Computed values

1. YNbB4 [Cmmm]: PBE formation enthalpy -0.62 eV atom⁻¹
2. SrCo3(P2O7)2 [#14]: r2SCAN+U ρ 3.97 g/cc, decomposition energy (negative if stable) -7 meV per atom
3. Ti3Re [#225]: r²SCAN highest magnetic moment on any atom 1.08 μB, spontaneous magnetization 0.46 T, modulus of the electron spin polarization P(EF) 19 %, lowest energy among non-FM spin configurations, referenced to FM 38 meV per magnetic atom
4. NiAs-type TiSe: r²SCAN formation enthalpy -1.25 eV atom⁻¹ [experiment: TiSe (phase not stated): formation enthalpy = -222 kJ/mol (298.15 K, provisional value, uncertainty 42 kJ/mol, phase homogeneity range uncertain, calorimetry)]
5. Ac2CoInO6 [#12]: r2SCAN+U atomic volume 13.0 Å3/atom
6. FeGaGe [#129]: r2SCAN+rVV10 net magnetization 0.00 μ_B/atom
7. NiMnFe3VO8 [#2]: r2SCAN+U highest magnetic moment on any atom 3.72 μB, spontaneous magnetization 0.16 T, lowest energy among non-FM spin configurations, referenced to FM -138 meV per magnetic atom
8. hexagonal NiTe: PBEsol atomic volume 17.7 Å3/atom [experiment: volume = 18.45 Å³/atom (diffraction)]
9. Mn3NiC [#221]: r²SCAN ρ 6.63 g/cc, decomposition energy (negative if stable) 133 meV per atom, cohesive energy Ec 4.42 eV atom⁻¹, D(EF) 0.49 per eV per atom
10. V2RhSb3 [#167]: r²SCAN atomic volume 20.5 Å3/atom
11. NaOH [#62]: PBE ρ 1.75 g/cc, cohesive energy Ec 3.47 eV atom⁻¹ [experiment: NaOH (Cmcm): density = 2.03 g/cm³, cohesive energy = 999.75 kJ/mol (298 K)]
12. CsCl-type ScMg: r²SCAN ρ 2.47 g/cc, decomposition energy (negative if stable) -14 meV per atom, cohesive energy Ec 2.91 eV atom⁻¹, D(EF) 1.02 per eV per atom
13. Cu4NiO5 [#12]: r²SCAN atomic volume 9.8 Å3/atom
14. TiSe2 [#164]: PBE calculated band gap 0.00 eV [experiment: band gap = 0.08 eV (1T, normal state (1x1x1), 300 K, ARPES)]
15. anti-K2NiF4-type Ca4As2O, gap: HSE06, wavelength: 589, thickness: 500: r2SCAN with independent particles and HSE06's gap spread of the absorption onset energy E_onset between polarisations 0.51 eV, α at λ = 589 nm 0.00 per μm, maximum theoretical power conversion efficiency (PCE) of a solar absorber layer 500 nm thick 15.6 %, electronic contribution to the relative permittivity at the independent-particle level 6.74
16. Ba2MnScO5 [#26], transition: Néel: r2SCAN+U fit to orders, Monte Carlo T_N (fit to magnetic configurations) 98 K
17. KFeF4 [#14]: r2SCAN+rVV10 highest magnetic moment on any atom 3.94 μB, spontaneous magnetization 0.00 T, lowest energy among non-FM spin configurations, referenced to FM -97 meV per magnetic atom
18. Cu2CdGeS4 [#121]: HSEsol calculated band gap 1.69 eV [experiment: Cu2CdGeS4 (wurtz-stannite, Pmn21): band gap = 2.0 eV (300 K, average or recommended value)]
19. LiTi3N [#221]: PBE atomic volume 14.2 Å3/atom
20. Pa2NiP2 [#194]: r²SCAN ρ 10.29 g/cc, decomposition energy (negative if stable) 9 meV per atom, cohesive energy Ec 6.11 eV atom⁻¹, D(EF) 0.48 per eV per atom
21. Li2CoO3 [#70]: r2SCAN+U atomic volume 7.9 Å3/atom
22. CsCrP [#11]: r2SCAN+rVV10 calculated band gap 0.00 eV
23. cubic KClO4: HSE06 calculated band gap 7.14 eV [experiment: KClO4 (Pnma): band gap = 6.0 eV (approximate value)]
24. L10 FeNi [#123], transition: Curie: PBE force theorem, mean field mean-field TC from force-theorem exchange parameters 1557 K